[r2SCAN+U] BaFe₂O₄ (space group C2, no. 5): ΔHf = -2.06 eV/atom
[r2SCAN+rVV10] CuZn₂AlSe₄ (space group I4̄, no. 82): calculated band gap Eg = 1.47 eV
[r2SCAN+rVV10] B3O3S (space group P-1): modulus of rigidity = 23 GPa, Young's modulus of elasticity = 58 GPa
[r2SCAN meta-GGA] LiGeBO₃ (space group P1̄, no. 2): ΔHf = -2.12 eV/atom
[HSEsol] Cs₂AgInBr₆ (space group P4/mmm, no. 123): calculated band gap Eg = 0.00 eV; vs experimental value: Cs2AgInBr6 (Fm-3m): optical gap = 2.36 eV (powder, diffuse reflectance)
[r2SCAN meta-GGA] Na₃RuO₄ (space group C2/m, no. 12): largest site-resolved magnetic moment = 1.45 Bohr magnetons, μ0M = 0.00 T, ferromagnetic stabilization energy relative to the lowest competing magnetic order = -18 meV per magnetic atom
[r2SCAN meta-GGA] Hf₃Co₄Si₄ (space group Immm, no. 71), spin polarisation off: ΔHf = -0.73 eV/atom
[DFT (PBE)] HoAu₄ (space group P2₁/m, no. 11): density ρ = 16.17 g/cm3, energy above the convex hull of competing phases = 31 meV/atom, total density of states (TDOS) at EF = 0.39 per eV per atom